- orthorhombic lanthanum tritelluride in Cmcm: PBE+D3(BJ) cell length a 4.382 Å, b 26.01 Å, length of lattice vector c 4.371 Å, ρ_calc 6.957 g/cm3, average nearest-neighbor distance 3.162 Å, minimum distance from Te to its nearest neighbors 3.094 Å [observed: a = 4.392, b = 26.245, c = 4.417 Å (powder XRD, on the paper's own axes), density 6.88 g/cm³ (orthorhombic (pseudotetragonal))]
- trigonal BaAlSiH in P3m1: hybrid DFT (HSE06) theoretical bandgap 1.15 eV
- monoclinic NiPt5GeSi5 in Pm: DFT (PBE) volume 14.6 A^3/atom
- orthorhombic GeSc2SeTe3 in Imm2, at a pressure of 1 GPa: DFT (PBE) theoretical lowest direct bandgap 0.254 eV
- orthorhombic Na2ZnO2 in Ibam: DFT-LDA heat of formation -1.65 eV per atom [observed: Na2ZnO2 (phase not stated): formation enthalpy -188 kcal/mol (298 K)]
- hexagonal GaBNP in P-6m2: PBE+D3 theoretical bandgap 0.70 eV
- Ta2VC3 in Immm, -1.2% biaxial strain in the (001) plane: DFT (PBE) volume 10.4 A^3/atom
- hexagonal-diamond germanium in P6_3/mmc, (10-10) in-plane biaxial strain of -0.8%: DFT-LDA volume 22.5 A^3/atom [observed: unstrained Ge (Fd-3m): volume 22.63 Å³/atom (298 K, diffraction)]
- monoclinic Tl2ZnSiS4 in C2/m: DFT (PBE) harmonic mean of the directional hole effective masses 0.750 m0
- orthorhombic NbMoSi4 in Cmmm: DFT (PBE) mean density of states in a window of roughly ±0.2 eV centred on E_F 0.290 states/eV per atom
- trigonal tin dioxide in P3_221, at a pressure of 8 GPa: PET-MAD-S 1.6 (machine-learned potential) volume 12.2 A^3/atom [observed: SnO2 (P42/mnm) at ambient pressure: volume 11.92 Å³/atom (diffraction)]
- trigonal ordered WS0.5Se1.5 in P3m1: HSE03 theoretical lowest direct bandgap 1.606 eV
- orthorhombic Ga3As2Sb in Imm2, (001) in-plane biaxial strain of +0.75%: PET-OMat-S (machine-learned potential) E_strained − E_unstrained 0.778 meV/atom, average in-plane stress (tensile positive) 0.653 GPa
- tetragonal Ca2MnVO6 in P4/mmm: DFT (PBEsol) net magnetization 0.27 μ_B/atom
- monoclinic ordered Cd0.375Zn0.625S0.625Se0.375 in Cm, uniaxial [010] strain of -0.8%: Stillinger-Weber (force field) volume 22.6 A^3/atom
- tetragonal ordered Al0.5Ga0.5 in P4/mmm, at a pressure of 2 GPa: DFT (PBE) volume 17.1 A^3/atom
- tetragonal BaIr2B2 in I4/mmm: DFT (PBE) cell length a 3.955 Å, length of lattice vector c 11.47 Å, ρ_calc 10.06 g/cm3, average nearest-neighbor distance 2.399 Å [observed: a = 3.935 Å]
- SnSiO4 in Fmmm, on the lattice of GeSiO4: DFT (PBEsol) (remark: doubtful) harmonic mean of the directional hole effective masses 1.591 m0
- tetragonal PdAu3 in I4/mmm, uniaxial [001] strain of -0.75%: DFT (r2SCAN) cell length a 4.142 Å, length of lattice vector c 7.867 Å, ρ_calc 17.16 g/cm3, average nearest-neighbor distance 2.856 Å, minimum distance from Pd to its nearest neighbors 2.856 Å, distance from Pd to its farthest first-shell neighbor 2.929 Å
- tetragonal ordered Nb0.5Ta0.5Mo in P4/mmm: DFT (PBEsol) lowest zone-centre optic mode frequency (negative when imaginary) 119.9 cm^-1
- hexagonal La2Hg in P6_3/mmc: LAK mean density of states in a window of roughly ±0.2 eV centred on E_F 1.135 states/eV per atom
- GeS2 in P42/nmc, -3% biaxial strain in the (001) plane: HSE06@PBE theoretical bandgap 2.39 eV [observed: unstrained GeS2 (phase not stated): band gap 3.4 eV]
- CaAgCoAs2 in I-4m2, -1% biaxial strain in the (001) plane: AM05 net magnetization 0.00 μ_B/atom
- HfZr2TiO8 in C222, +1.5% shear strain between [010] and [100]: DFT (PBEsol) average nearest-neighbor distance 2.005 Å, minimum distance from Hf to its nearest neighbors 2.065 Å, distance from Hf to its farthest first-shell neighbor 2.075 Å